According to perturbation theory (r2SCAN), AgZn2GaS4 in I-42m has a high-frequency dielectric constant used as input to AMSET of 5.8.
According to G₀W₀@r2SCAN, Hf2Ge in I4/mcm has a reduction in band dispersion at EF by G₀W₀ corrections to r²SCAN of 1 %, an occupied bandwidth from G₀W₀ on top of r²SCAN of 11.95 eV and a Fermi-level renormalisation factor Z from single-shot GW on r²SCAN of 0.714.
As measured, DyAs (Fm-3m) has a formation enthalpy of -78.1 kcal/mol (NaCl structure). At the r2SCAN meta-GGA level, DyAs in Fm-3m shows a formation enthalpy of -1.82 eV per atom.
At the r2SCAN meta-GGA level, Mg6Pd in Cmcm shows an average volume per atom of 20.6 Å³/atom.
In experiments on PbSe (Fm-3m), the bulk modulus is 47.9 GPa (rock salt, 298 K, high-pressure neutron powder diffraction). At the r2SCAN+rVV10 level, rock-salt PbSe in Fm-3m shows a compression modulus of 55 GPa.
According to r2SCAN+rVV10, the Zr2Ga3 (131) surface in Fdd2 has a surface energy γ of 2.05 J m⁻².
At the r2SCAN meta-GGA level, Fe8Co2Ga in C2/m shows a modulus of elasticity in shear of 88 GPa and an elastic modulus of 225 GPa.
According to r2SCAN meta-GGA, HfZr5N5 in C2/m has a formation enthalpy of -1.80 eV per atom.